Simulation summary

With DFT (PBEsol), we obtain for rhombohedral Al2PSb (No. 166) a calculated E_g of 0.0 eV. Calculations on orthorhombic Sr2Bi2O7 (No. 74) with rev-vdW-DF2 yield a calculated E_g of 0.4 eV. With HSE06+D3(BJ), we obtain for trigonal Zr2SSeTe2 (No. 156) (pressure: 1.5 GPa) a calculated E_g of 0.0 eV. Calculations on tetragonal GaAs (No. 136) with hybrid DFT (HSE06) yield a calculated E_g of 1.4 eV. In experiments on GaAs (zincblende, F-43m), the band gap is 1.42 eV (298 K). Calculations on cubic Na3VO4 (No. 215) with hybrid DFT (HSE06) yield a calculated E_g of 5.6 eV. Calculations on monoclinic Li2Tl2STe3 (No. 5) (biaxially strained by +0.5% in the (001) plane) with DFT (LDA) yield a calculated E_g of 0.6 eV. Calculations on β-WP2 with HISS yield a calculated E_g of 0.0 eV. Experimentally, it has a band gap of 0 eV (a metal, no gap). With hybrid DFT (HSE06), we obtain for tetragonal Co2NiAl (No. 123) (-3% strain along [110], no Poisson relaxation) a calculated E_g of 0.0 eV.